First-principles data

GGA-PBEsol gives Fe2Mg2OTe3 in P-4m2 (spin spiral with a rotation angle of 90°) a computed E_g of 0.00 eV.

HISS predicts that YTaGe in P4/nmm has a computed E_g of 0.00 eV.

WC predicts that LaAlOSe2 in P4/nmm has a computed E_g of 1.39 eV.

HSE12 gives TiNi4Al5 in P4/mmm a computed E_g of 0.00 eV.

vdW-DF-cx predicts that Cd3W2N6 in I4/mmm has a computed E_g of 0.00 eV.

HSE gives Ca3Sn2GeF18 in R32 (with the lattice vectors of Sr3Sn2GeF18) a computed E_g of 7.50 eV.

HSE gives Gd2CuO4 in I4/mmm (-1.6% uniaxial strain parallel to [100]) a computed E_g of 0.00 eV. In experiments on unstrained Gd2CuO4 (I4/mmm), the band gap is 1.41 eV (powder, diffuse reflectance).

r²SCAN+D3(BJ) predicts that hexagonal close-packed Ar (pressure: 2 GPa) has a computed E_g of 9.93 eV. In experiments on Ar (fcc, Fm-3m) at ambient pressure, the band gap is 14.2 eV.

GGA-PBEsol predicts that Mg4SSe2Te in R3m has a computed E_g of 1.36 eV.

GGA-PBEsol gives Ag5Au2 in I4/mmm (ε_biax = +2% in the (100) plane, all other strains zero) a computed E_g of 0.00 eV.

r²SCAN gives Fe3Ni5 in R-3m a computed E_g of 0.00 eV.

r²SCAN+rVV10 gives Bi2LaAlO6 in R3 a computed E_g of 3.26 eV.